{"formula": "KInClBr", "sg": "P4mm", "xc": "PBEsol", "mh* (harmonic average over directions) [m₀]": 1.074}
{"formula": "2H-germanium", "case": "biaxially strained by +2.4% in the (0001) plane", "xc": "SevenNet-l3i5 (machine-learned potential)", "remark": "without LO-TO splitting", "highest phonon wavenumber at q = 0 (without LO–TO splitting) [cm^-1]": 215, "experimental value": "unstrained Ge (4-layer polytype, P63/mmc): highest zone-centre phonon = 299 cm⁻¹ (powder, Raman)"}
{"formula": "AlNbC2", "sg": "P3m1", "xc": "PBEsol", "near-Fermi-level density of states (DOS, window half-width ≈ 0.4 eV) [states/eV per atom]": 0.167}
{"formula": "antifluorite Rb2O", "sg": "Fm-3m", "xc": "PBEsol", "εs": 10}
{"formula": "nickel(II) chromate (NiCrO4)", "sg": "Cmcm", "case": "+0.5% [100] uniaxial strain", "xc": "r2SCAN", "longest Ni bond length in the first coordination shell [angstrom]": 2.035, "mean transverse normal strain [%]": -0.206}
{"formula": "La3Ni4Si4", "sg": "Immm", "case": "biaxially strained by +1% in the (001) plane", "xc": "LDA", "near-Fermi-level density of states (DOS, window half-width ≈ 0.4 eV) [states/eV per atom]": 0.796}
{"formula": "Cr2PCl", "sg": "R3m", "xc": "PBE", "largest atomic spin magnetic moment [μ_B]": 3.842}
{"formula": "ordered Sn0.25Si0.75", "sg": "P-3m1", "case": "-1.5% (10-10) biaxial strain, out-of-plane dimension fixed", "xc": "GFN1-xTB (tight binding)", "strain energy [meV/atom]": 6.303, "average of the two in-plane principal stresses (tension taken as positive) [GPa]": -2.894}
{"formula": "Hf2Zr2C3N", "sg": "R3m", "case": "+0.75% uniaxial strain along [0001]", "xc": "PBE", "calculated bandgap energy [eV]": 0.0}
{"formula": "Zn2PF", "sg": "P-6m2", "xc": "LDA", "remark": "doubtful", "near-Fermi-level density of states (DOS, window half-width ≈ 0.2 eV) [states/eV per atom]": 0.087}
{"formula": "SrFe2P4O14", "sg": "P-1", "case": "biaxially strained by -3% in the (001) plane", "xc": "PBEsol", "remark": "not the ground state; doubtful", "electron effective mass m* [m₀]": 6.37}
{"formula": "Li2MnFeO4", "sg": "P2", "case": "biaxially strained by -1.5% in the (001) plane", "xc": "PBE", "remark": "doubtful: the gap is so narrow that the bands may be crossed or inverted", "calculated bandgap energy [eV]": 0.0}